DFT results

tetragonal titanium monoaluminide (TiAl) in P4/nmm, tetragonal, -1.5% axial strain in the [100] direction by r2SCAN -> length of lattice vector c 8.217 Å, mass density 3.834 g/cm^3, average nearest-neighbor distance 2.789 Å, minimum distance from Al to its nearest neighbors 2.789 Å, distance from aluminum to the furthest atom in its first coordination sphere 2.840 Å, avg. transverse strain εT 0.395 % [lab value: unstrained TiAl (P4/mmm): density 3.8 g/cm³ (given as specific gravity)]
GeSiO4 in P321 by PBEsol (remark: doubtful) -> length of lattice vector c 8.977 Å, average nearest-neighbor distance 1.678 Å
β1-PdZn, +1% axial strain in the [100] direction by PBEsol -> length of lattice vector c 3.322 Å, mass density 10.35 g/cm^3, average nearest-neighbor distance 2.628 Å, minimum distance from Pd to its nearest neighbors 2.628 Å, distance from palladium to the furthest atom in its first coordination sphere 2.895 Å, avg. transverse strain εT -0.348 % [lab value: unstrained PdZn (P4/mmm): a = 2.899, c = 3.346 Å (diffraction)]
Si7C3 in R3m, +1.5% biaxial strain in the (0001) plane by PBE -> length of lattice vector c 43.69 Å, mass density 2.805 g/cm^3, average nearest-neighbor distance 1.993 Å, minimum distance from C to its nearest neighbors 1.899 Å, distance from carbon to the furthest atom in its first coordination sphere 1.996 Å, strain perpendicular to the (0001) plane -0.908 %
tetragonal AlLa3O9Ti2 in P4/mmm, tetragonal, +1% (100) biaxial strain by r2SCAN -> length of lattice vector c 11.79 Å, mass density 6.348 g/cm^3, average nearest-neighbor distance 2.085 Å, minimum distance from O to its nearest neighbors 1.864 Å, distance from oxygen to the furthest atom in its first coordination sphere 2.049 Å, strain perpendicular to the (100) plane -0.649 %
tetragonal ordered Ta0.5Nb0.5Ru3 in P4/mmm, tetragonal, +1.5% axial strain in the [100] direction by r2SCAN -> length of lattice vector c 7.685 Å, mass density 12.49 g/cm^3, average nearest-neighbor distance 2.724 Å, minimum distance from Ru to its nearest neighbors 2.723 Å, distance from ruthenium to the furthest atom in its first coordination sphere 2.759 Å, avg. transverse strain εT -0.515 %
GaAlAsSb in R3m, -1% biaxial strain in the (10-10) plane by PBEsol -> length of lattice vector c 20.30 Å, mass density 4.792 g/cm^3, average nearest-neighbor distance 2.501 Å, minimum distance from As to its nearest neighbors 2.458 Å, distance from arsenic to the furthest atom in its first coordination sphere 2.517 Å, strain perpendicular to the (10-10) plane 0.664 %
cinnabar-type cadmium(II) telluride, -3% (10-10) biaxial strain by PBE -> length of lattice vector c 10.12 Å, mass density 6.428 g/cm^3, average nearest-neighbor distance 2.844 Å, minimum distance from Te to its nearest neighbors 2.834 Å, distance from tellurium to the furthest atom in its first coordination sphere 2.876 Å, strain perpendicular to the (10-10) plane 3.188 % [lab value: unstrained CdTe (F-43m): density 5.86 g/cm³ (300 K)]
tetragonal GeNiPdSi in P4mm, tetragonal, +1.6% (100) biaxial strain by PBEsol -> length of lattice vector c 5.009 Å, mass density 8.190 g/cm^3, average nearest-neighbor distance 2.386 Å, minimum distance from Ge to its nearest neighbors 2.377 Å, distance from germanium to the furthest atom in its first coordination sphere 2.814 Å, strain perpendicular to the (100) plane -2.863 %
hexagonal Ti5Zr in P-6m2, hexagonal, +3% axial strain in the [11-20] direction by PBEsol -> length of lattice vector c 14.00 Å, mass density 5.137 g/cm^3, average nearest-neighbor distance 2.822 Å, minimum distance from Ti to its nearest neighbors 2.793 Å, distance from titanium to the furthest atom in its first coordination sphere 3.087 Å, avg. transverse strain εT -1.066 %
rhombohedral CrNaSe2 in R-3m, rhombohedral, +0.75% axial strain in the [1-100] direction by PBEsol -> length of lattice vector c 20.17 Å, mass density 4.781 g/cm^3, average nearest-neighbor distance 2.637 Å, minimum distance from Cr to its nearest neighbors 2.530 Å, distance from chromium to the furthest atom in its first coordination sphere 2.537 Å, avg. transverse strain εT -0.204 % [lab value: unstrained CrNaSe2 (F5_1, R-3m): a = 3.732, c = 20.396 Å]
rhombohedral ordered In0.5GaAl0.5O3 in R3, rhombohedral, -1% axial strain in the [11-20] direction by PBEsol -> length of lattice vector c 13.62 Å, mass density 6.237 g/cm^3, average nearest-neighbor distance 1.926 Å, minimum distance from Ga to its nearest neighbors 1.934 Å, distance from gallium to the furthest atom in its first coordination sphere 2.122 Å, avg. transverse strain εT 0.328 %
2H-Si0.5Ge0.5, +1.6% (10-10) biaxial strain by PBEsol -> length of lattice vector c 6.566 Å, mass density 3.808 g/cm^3, average nearest-neighbor distance 2.408 Å, minimum distance from Si to its nearest neighbors 2.408 Å, distance from silicon to the furthest atom in its first coordination sphere 2.448 Å, strain perpendicular to the (10-10) plane -0.701 %
AuCu7O4 in C2/m by PBE (remark: doubtful) -> length of lattice vector c 8.802 Å, conventional unit-cell parameter β 92.42 degrees, mean distance between the gold site and the 2 closest atoms 2.101 Å
AlInGa2Sb4 in P-4m2, -1.5% biaxial strain in the (100) plane by PBE -> length of lattice vector c 12.47 Å, mass density 5.138 g/cm^3, average nearest-neighbor distance 2.701 Å, minimum distance from Al to its nearest neighbors 2.685 Å, distance from aluminum to the furthest atom in its first coordination sphere 2.703 Å, strain perpendicular to the (100) plane 1.010 %
AlB2-type ZrB2 in P6/mmm, +2.4% uniaxial strain along [11-20] by PBE -> length of lattice vector c 3.523 Å, mass density 5.972 g/cm^3, average nearest-neighbor distance 2.063 Å, minimum distance from Zr to its nearest neighbors 2.541 Å, distance from zirconium to the furthest atom in its first coordination sphere 2.563 Å, avg. transverse strain εT -0.358 % [lab value: unstrained ZrB2 (AlB2 type, P6/mmm): c = 3.537 Å; unstrained ZrB2 (P6/mmm): density 6 g/cm³]
tetragonal calcium metatantalate (CaTa2O6) in P42/mnm, tetragonal, +1.6% (100) biaxial strain by PBE -> length of lattice vector c 9.786 Å, mass density 7.012 g/cm^3, average nearest-neighbor distance 2.045 Å, minimum distance from Ta to its nearest neighbors 2.012 Å, distance from tantalum to the furthest atom in its first coordination sphere 2.035 Å, strain perpendicular to the (100) plane -1.736 %
tetragonal BaO9Ru3Sr2 in P4/mmm, tetragonal, -1% (100) biaxial strain by PBEsol -> length of lattice vector c 11.71 Å, mass density 6.980 g/cm^3, average nearest-neighbor distance 2.110 Å, minimum distance from Sr to its nearest neighbors 2.707 Å, distance from strontium to the furthest atom in its first coordination sphere 2.778 Å, strain perpendicular to the (100) plane 0.911 %
rhombohedral Bi3Se4 in R-3m, rhombohedral, +1.6% axial strain in the [11-20] direction by PBE+D3(BJ) -> length of lattice vector c 37.27 Å, mass density 7.922 g/cm^3, average nearest-neighbor distance 2.886 Å, minimum distance from Bi to its nearest neighbors 2.833 Å, distance from bismuth to the furthest atom in its first coordination sphere 3.158 Å, avg. transverse strain εT -0.894 % [lab value: unstrained Bi3Se4 (rhombohedral, related to tetradymite, R-3m): a = 4.23, c = 40.5 Å (hexagonal axes, electron diffraction)]
tetragonal InTi in P4/mmm, tetragonal, +1.5% axial strain in the [100] direction by PBEsol -> length of lattice vector c 4.159 Å, mass density 7.325 g/cm^3, average nearest-neighbor distance 2.954 Å, minimum distance from In to its nearest neighbors 2.954 Å, distance from indium to the furthest atom in its first coordination sphere 3.002 Å, avg. transverse strain εT -0.403 %
rhombohedral CNNb2 in R-3m, rhombohedral, -1% (10-10) biaxial strain by PBEsol -> length of lattice vector c 15.18 Å, mass density 8.227 g/cm^3, average nearest-neighbor distance 2.176 Å, minimum distance from C to its nearest neighbors 2.152 Å, distance from carbon to the furthest atom in its first coordination sphere 2.163 Å, strain perpendicular to the (10-10) plane 0.731 %
tetragonal ditantalum silicide (Ta2Si) in I4/mcm, tetragonal, -1.5% (100) biaxial strain by PBEsol -> length of lattice vector c 4.962 Å, mass density 13.85 g/cm^3, average nearest-neighbor distance 2.567 Å, minimum distance from Si to its nearest neighbors 2.481 Å, distance from silicon to the furthest atom in its first coordination sphere 2.616 Å, strain perpendicular to the (100) plane 1.455 % [lab value: unstrained Ta2Si (tetragonal, I4/mcm): c = 5.039 Å, density 13.54 g/cm³ (X-ray density)]
tetragonal lead(II) titanate in P4mm, tetragonal, -2% (001) biaxial strain by PBEsol (remark: doubtful) -> length of lattice vector c 4.497 Å [lab value: unstrained PbTiO3 (P4mm): a = 3.904, c = 4.157 Å (295 K, experimental ambient value quoted from Joseph et al.)]
rhombohedral ordered Sn0.5Ge0.5Te in R-3m, rhombohedral, -2% (11-20) biaxial strain by PBEsol -> length of lattice vector c 20.77 Å, mass density 6.730 g/cm^3, average nearest-neighbor distance 2.953 Å, minimum distance from Ge to its nearest neighbors 2.916 Å, distance from germanium to the furthest atom in its first coordination sphere 2.966 Å, strain perpendicular to the (11-20) plane 1.217 %
CuAu-ordered GaSb0.5As0.5, +2.25% (100) biaxial strain by r2SCAN -> length of lattice vector c 6.035 Å, mass density 5.243 g/cm^3, average nearest-neighbor distance 2.551 Å, minimum distance from As to its nearest neighbors 2.512 Å, distance from arsenic to the furthest atom in its first coordination sphere 2.544 Å, strain perpendicular to the (100) plane -1.034 %
rhombohedral CGe2Si in R3m, rhombohedral by PBEsol (remark: doubtful) -> length of lattice vector c 18.89 Å
rhombohedral CdSSnTe in R3m, rhombohedral by PBE (remark: doubtful) -> length of lattice vector c 20.77 Å
tetragonal magnesium zirconium trioxide (MgZrO3) in P4mm, tetragonal by PBE+D3(BJ) (remark: doubtful) -> length of lattice vector c 4.697 Å
tetragonal AsCsFe2Si in I4mm, tetragonal, AFM, alternating (001) planes by PBEsol (remark: doubtful) -> length of lattice vector c 15.49 Å
Ru2CoNi in P4/mmm by PBE (remark: doubtful) -> length of lattice vector c 5.493 Å
trigonal ordered Sc0.25In0.25Al0.5N in P3m1, trigonal, -3% (10-10) biaxial strain by PBEsol -> length of lattice vector c 10.31 Å, mass density 4.599 g/cm^3, average nearest-neighbor distance 1.940 Å, minimum distance from In to its nearest neighbors 2.067 Å, distance from indium to the furthest atom in its first coordination sphere 2.177 Å, strain perpendicular to the (10-10) plane 2.739 %
trigonal ordered Ge0.5Si2Sn0.5C2 in P3m1, trigonal, -1% (10-10) biaxial strain by r2SCAN -> length of lattice vector c 13.73 Å, mass density 4.491 g/cm^3, average nearest-neighbor distance 1.923 Å, minimum distance from C to its nearest neighbors 1.847 Å, distance from carbon to the furthest atom in its first coordination sphere 2.086 Å, strain perpendicular to the (10-10) plane 0.504 %